Compound; Symmetry; Case; Method; Result; observed
niobium vanadium nitride Nb₃V₂N₆; P6₃/mcm, hexagonal; (101̄2) facet; DFT-r2SCAN; surface energy 2.0 J/m²; -
sodium magnesium scandium telluride Na₂MgSc₂Te₅; P3m1, trigonal; -; r2SCAN+rVV10; volume 29 Å³ per atom; -
hafnium molybdenum arsenide Hf₃MoAs₆; P2₁/m, monoclinic; without spin polarization; r2SCAN+rVV10; volume 18 Å³ per atom; -
MnFeAl₂ intermetallic; I4/mmm, tetragonal; -; DFT-r2SCAN; "shear modulus 70 GPa; Young's modulus 175 GPa"; -
copper nickel tungsten sulfide Cu₂NiWS₅; Ibam, orthorhombic; -; HSE06+D3; "calculated least direct gap 1.71 eV; density 4.90 g/cm³"; -
Ti₂MnGeO₆; P1, triclinic; -; r2SCAN+U; volume 12 Å³ per atom; -
copper iridium oxide CuIrO₂; P6̄m2, hexagonal; -; DFT-r2SCAN; volume 11 Å³ per atom; -
strontium beryllium oxide SrBeO₂; I4̄2d, tetragonal; -; DFT-r2SCAN; "density 4.75 g/cm³; energy above competing phases 179 meV/atom; cohesive energy 5.62 eV/atom"; -
MnSeO₃; Pnma, orthorhombic; (001) facet; r2SCAN+U; ionization potential 6.0 eV; -
Cu₂O₅S; C2/m, monoclinic; -; r2SCAN+U; bulk modulus 82 GPa; -
T-NbYO₄; -; -; DFT-HSE06; "calculated least direct gap 5.64 eV; calculated band gap with spin-orbit coupling 5.46 eV"; NbYO4 (monoclinic fergusonite, C2/c): band gap = 4.55 eV (powder, UV-vis diffuse reflectance)
lithium silver oxide Li₂AgO₂; Immm, orthorhombic; bands: r2scan; DFT-r2SCAN; "width W of the frontier d bands 1.13 eV; strongest hopping in the frontier d bands 0.058 eV; spread of the frontier d orbitals' levels 0.00 eV"; -
Rh3F4; P-3; -; DFT-r2SCAN; formation energy -1.3 eV per atom; -
K₃BAs₂; P4₂/mnm, tetragonal; -; SCAN; density 2.28 g/cm³; K3BAs2 (monoclinic, C2/c): density = 2.468 g/cm³ (calculated from X-ray cell)
aluminum iridium oxide AlIrO₃; P2₁/c, monoclinic; -; DFT-r2SCAN; formation energy -2.0 eV per atom; -
Ba2MnAlN3; P21; -; DFT-r2SCAN; calculated least direct gap 0.59 eV; -
cobalt aluminum oxide CoAlO₃; R32, rhombohedral; -; r2SCAN+U; net magnetic moment 0.0 μB per atom; -
iron zirconium fluoride FeZrF₇; P1̄, triclinic; -; r2SCAN+U+rVV10; formation energy -3.4 eV per atom; -
indium boride In₆B; P3̄m1, trigonal; -; DFT-r2SCAN; volume 24 Å³ per atom; -
chromium cobalt aluminum boride Cr₄CoAlB₄; Pmm2, orthorhombic; (111) facet; DFT-r2SCAN; surface energy 2.6 J/m²; -
YNiZn₄ intermetallic; Cccm, orthorhombic; -; DFT-r2SCAN; bulk modulus 104 GPa; -
ruthenium aluminum oxide Ru₃₄AlO₂; P3̄m1, trigonal; -; DFT-r2SCAN; "density 11.96 g/cm³; energy above competing phases 24 meV/atom; cohesive energy 6.26 eV/atom; states at Fermi level 0.72 per eV per atom"; -
Mo12Fe12C5; F-43m; -; DFT-r2SCAN; volume 12 Å³ per atom; -
Ga3CrTe6; P21/m; -; r2SCAN+rVV10; "density 5.62 g/cm³; energy above competing phases 35 meV/atom; cohesive energy 3.15 eV/atom"; -